Calculated properties

crystal	symmetry	system	experiment	method	remark	work function [eV]
Re₃N	No. 187	(11-20) surface, film 8.4 angstroms in thickness	-	PBEsol	-	4.84
WGeSi	Cmcm	(100) surface, 6.9 Å film	-	LDA	-	4.60
titanium monoaluminide	No. 187	(11-20) surface, film 4.3 angstroms in thickness	-	PBE	-	3.76
hafnium(III) nitride	No. 194	(10-10) surface, film 5.4 angstroms in thickness	HfN (Fm-3m): work function 3.7 eV	r2SCAN	-	4.02
RhPb₂	No. 140	(101) surface, film 8.9 angstroms in thickness	-	PBE	-	3.99
germanium(II) selenide	-	Ge-site Al in a sheet, 25% Al doping	-	PBEsol	-	3.82
Hf₃SnSe₈	No. 164	free-standing 2D crystal, 2 monolayers	-	PBEsol	-	5.74
MoAs	P63/mmc	(11-20) surface, 8.3 Å film	-	PBEsol	-	4.81
BiSbSe₂Te	-	Te-site I in a sheet, 25% I doping	-	PW91	-	4.61
CrSn2	P6422	(0001) surface, 9.9 Å film	-	LDA	-	4.37
vanadium(IV) selenide	No. 164	free-standing 2D crystal, 2 monolayers	VSe2 (P-3m1): work function 5 eV (film, 1 layer, 300 K, synchrotron photoemission)	r2SCAN	doubtful	5.06
hafnium monophosphide	No. 225	(001) surface, film 13.1 angstroms in thickness	-	LDA	-	3.98
bcc elemental iron	-	(110) surface, film 10.0 angstroms in thickness	work function 5.05 eV (bcc, single crystal, (110) face)	PBE	-	4.77
rock-salt titanium(IV) carbide	No. 225	(001) surface, film 10.7 angstroms in thickness	work function 3.8 eV ((001) face, experiment quoted from Oshima et al.)	r2SCAN+rVV10	-	4.70
Ca₃Sr	No. 221	(111) surface, film 12.9 angstroms in thickness	-	r2SCAN+D4	-	2.96
AgPAsI	No. 25	(110) surface, film 8.2 angstroms in thickness	-	PBEsol	-	5.18
As3P	R-3m	(10-11) surface, 21.7 Å film	-	PBEsol	-	4.45
dhcp palladium	-	(0001) surface, film 6.8 angstroms in thickness	Pd (fcc, Fm-3m): work function 4.97 eV (photoelectric)	PBE	-	5.21
ZrWGe2Si2	Amm2	(010) surface, 9.5 Å film	-	PW91	-	3.94
AuBiAsBr	R3m	sheet, 3 layers	-	LDA	doubtful	5.75
B2 CoFe	-	(110) surface, film 16.1 angstroms in thickness	-	PBE	-	4.84
Co2GeSi	P21	(001) surface, 4.5 Å film	-	LDA	-	4.86
TiVW2N2	Imm2	(100) surface, 6.3 Å film	-	r2SCAN+rVV10	-	4.06
niobium(IV) carbide	-	(001)-oriented slab, thickness of about 9 Å, with substitution of the outermost Nb by Cr	-	LDA	-	4.98
Mg₂SnSiN₄	No. 82	(100) surface, film 11.8 angstroms in thickness	-	PBE	-	5.33
SbGaSe₂Te	No. 8	free-standing 2D crystal, 2 monolayers	-	rev-vdW-DF2	doubtful	5.35
NbSeTe	No. 186	free-standing 2D crystal, 3 monolayers	-	LDA	doubtful	5.34
PdNiAlBi	No. 31	(100) surface, film 6.3 angstroms in thickness	-	PBE	-	4.43
Heusler MnFe₂Si	-	(110) surface, film 7.7 angstroms in thickness	-	PBEsol	doubtful	4.93
hexagonal tungsten mononitride	No. 187	(11-20) surface, film 4.3 angstroms in thickness	WN (phase not stated): work function 5 eV	PBE	-	4.39
MnP-type WP	Pnma	(100) surface, 11.5 Å film	-	PBEsol	-	5.00
MnReGe₂	No. 4	(001) surface, film 14.4 angstroms in thickness	-	r2SCAN	doubtful	4.72